Calculated properties

Lu2Si2O7 [C2/m] | PET-MAD-S 1.6 (machine-learned potential) | volume: 13 Å³/atom; vs measured: volume 12.51 Å³/atom (293 K, diffraction)
ScCd3MnO6 [R-3c] | PBE+U | volume: 13 Å³/atom
NbNO [I41md], +3% (001) biaxial strain | PET-MAD-S 1.6 (machine-learned potential) | volume: 13 Å³/atom; vs measured: unstrained NbNO (P21/c): volume 10.65 Å³/atom (diffraction)
InGa4As5 [I-4m2] | revPBE+D3(BJ) | volume: 24 Å³/atom
TiSi [Cmmm] | LDA | volume: 14 Å³/atom
RbWN2F [P4/mmm] | PET-MAD-S 1.6 (machine-learned potential) | volume: 14 Å³/atom
Nb3VC3Si [P3m1], [1-100] axis strained uniaxially by -3% | r²SCAN | volume: 12 Å³/atom
L12 Pt3Ni | GGA-PBE | volume: 15 Å³/atom
W2Mo2S7Se [P3m1] | MACE-MPA-0+D3(BJ) (machine-learned potential) | volume: 18 Å³/atom
TaAl [P4/mmm] | r²SCAN | volume: 17 Å³/atom
Ti4Si3Ge [Fmmm], [001] axis strained uniaxially by +2.4% | MACE-MPA-0 (machine-learned potential) | volume: 15 Å³/atom
Ag4CuNiSn2 [Pm] | PET-OMat-S (machine-learned potential) | volume: 18 Å³/atom